Calculated properties

* Ti2Pt3 (Cmcm, no. 63), +2.4% uniaxial deformation along [001]: MEAM (force field) energy relative to the unstrained cell 6.692 meV/atom, uniaxial stress, positive in tension 5.680 GPa
* MgAc2O4 (I4/mmm, no. 139): DFT-PBEsol elastic constant C33 252.6 GPa, elastic constant C44 77.33 GPa, Poisson's ratio (Hill average) 0.264, longitudinal speed of sound in a polycrystal 5.276 km/s, transverse speed of sound in a polycrystal 2.989 km/s, elastic Debye temperature 406.9 K
* CdGe2O2Cl2 (C2/m, no. 12): r2SCAN+rVV10 density 4.491 g/cm³, mean distance to the nearest neighbour 2.182 Å, lattice constant a 12.46 Å, lattice constant b 3.499 Å, lattice constant c 7.796 Å, β of the conventional cell 128.4 °
* C2H10BN (P21/c, no. 14): r2SCAN+D3(BJ) volume 8 Å³ per atom
* zincblende beryllium sulfide (F-43m, no. 216), +2% (001) biaxial strain: DFT-PBEsol mean electron mass 0.37 electron masses
* SrAu3Ga2 (P6/mmm, no. 191): DFT-r2SCAN elastic constant C33 160.5 GPa, elastic constant C44 32.10 GPa, Poisson's ratio (Hill average) 0.350, longitudinal speed of sound in a polycrystal 3.363 km/s, transverse speed of sound in a polycrystal 1.617 km/s, elastic Debye temperature 197.2 K
* chalcopyrite AgAlS2 (I-42d): DFT-HSE06 calculated smallest direct gap 3.185 eV [experiment: band gap = 3.19 eV (single crystal, 300 K, thermoreflectance)]
* Fe4ZnGa3 (R-3m, no. 166), -0.8% uniaxial deformation along [1-100]: HISS (remark: doubtful: the run may have ended in a false, metastable or unconverged electronic or spin state) density of states within about 0.2 eV of the Fermi level 0.234 states/eV per atom, spin polarisation near the Fermi level -38.59 %, largest spin moment on one atom 2.937 μB
* BaHgAsF (P4/nmm): DFT-r2SCAN volume 23 Å³ per atom
* silica (Cc, no. 9), +0.75% (001) biaxial strain: DFT-HSE06 calculated band gap 7.4 eV [experiment: unstrained SiO2 (amorphous, fused silica): band gap = 9.0 eV (298 K)]
* CrRuP (Pnma, no. 62): SevenNet-l3i5 (machine-learned potential) bulk modulus 158 GPa
* WNi4 (I4/m): DFT-PBEsol density 12.33 g/cm³, mean distance to the nearest neighbour 2.504 Å, lattice constant a 5.668 Å, lattice constant c 3.511 Å, mean distance from the W site to its 12 nearest neighbours 2.520 Å [experiment: a = 5.73 Å (tI10)]
* Co5PbGe (P4/mmm, no. 123): HSEsol calculated band gap 0.0 eV
* scheelite-type NaO4I (I41/a, no. 88), -1% (001) biaxial strain: DFT-PBEsol (remark: without LO-TO splitting) top optical phonon 814 cm⁻¹ [experiment: unstrained NaO4I (I41/a): highest zone-centre phonon = 847.3 cm⁻¹ (powder, 293 K, Raman)]
* MgCdZn2S4 (I-42m, no. 121), (001) plane strained biaxially by +2.25%, remaining dimensions unchanged: r2SCANh calculated smallest direct gap 3.006 eV
* Fe4Co3PdB4 (Amm2, no. 38): DFT-r2SCAN density 8.115 g/cm³, mean distance to the nearest neighbour 2.081 Å, lattice constant a 7.177 Å, lattice constant b 4.277 Å, lattice constant c 7.332 Å, mean distance from the Pd site to its 15 nearest neighbours 2.556 Å
* Pt4AgPdSi2 (Cm, no. 8): PET-OMAD-S (machine-learned potential) energy of formation -0.4 eV per atom
* L12 TaRh3: DFT-r2SCAN bulk modulus 287 GPa
* RbGeBi (P63mc, no. 186): N12 elastic constant C44 11.43 GPa, Poisson's ratio (Hill average) 0.269, longitudinal speed of sound in a polycrystal 2.573 km/s, transverse speed of sound in a polycrystal 1.447 km/s, elastic Debye temperature 144.5 K
* YCo3 (R-3m), +2.4% uniaxial strain along [0001], other dimensions held: vdW-DF-cx density of states within about 0.4 eV of the Fermi level 1.363 states/eV per atom, spin polarisation near the Fermi level -56.25 %, largest spin moment on one atom 1.382 μB [experiment: unstrained YCo3 (R-3m): ordered moment = 0.4 μB (single crystal, for Co, polarised neutron diffraction)]
* Ti3Si5Ge (C2), -1.5% uniaxial strain along [100]: DFT-HSE06 density of states within about 0.2 eV of the Fermi level 0.321 states/eV per atom, energy relative to the unstrained cell 3.372 meV/atom, uniaxial stress, positive in tension -5.121 GPa
* LiCuSe (P63/mmc, no. 194): PBE0-1/3 calculated smallest direct gap 2.808 eV
* Mg2ScMoO6 (C2/m, no. 12): DFT-r2SCAN volume 11 Å³ per atom
* In2ZrC (P63/mmc, no. 194): DFT-HSE06 calculated band gap 0.0 eV
* V2Ir3Zn (P4/mmm): vdW-DF2 density of states within about 0.2 eV of the Fermi level 1.071 states/eV per atom
* Ti6MnCo (I4/mmm, no. 139): SevenNet-0 (machine-learned potential) elastic constant C44 35.23 GPa, Poisson's ratio (Hill average) 0.395, longitudinal speed of sound in a polycrystal 5.216 km/s, transverse speed of sound in a polycrystal 2.172 km/s, elastic Debye temperature 292.7 K
* CsRbCaH4 (Cmcm, no. 63): PET-OMat-S (machine-learned potential) shear modulus (Hill average) 9.73 GPa, Young's modulus (Hill average) 24.47 GPa, Poisson's ratio (Hill average) 0.257, longitudinal speed of sound in a polycrystal 3.293 km/s, transverse speed of sound in a polycrystal 1.883 km/s, elastic Debye temperature 220.0 K
* ScFeC2 (Amm2, no. 38), +1.6% (001) biaxial strain: MACE-MPA-0 (machine-learned potential) volume 11 Å³ per atom
* NdIrSb (I41md, no. 109): DFT-PBEsol density of states within about 0.2 eV of the Fermi level 2.063 states/eV per atom, spin polarisation near the Fermi level 78.15 %, largest spin moment on one atom 2.995 μB
* PbAg2SnS4 (I222, no. 23): AM05 (remark: doubtful: it relaxed to a cell whose proportions differ from the given one's by over 8%) energy of formation -0.3 eV per atom
* ordered Sn3.5Ge2.5C (Cm, no. 8): PET-MAD-S 1.6 (machine-learned potential) (remark: without LO-TO splitting) top optical phonon 607 cm⁻¹
* CdHg4SeTe4 (Imm2, no. 44), -3% (001) biaxial strain: r2SCAN+rVV10 energy relative to the unstrained cell 7.396 meV/atom, mean in-plane stress, positive in tension -1.210 GPa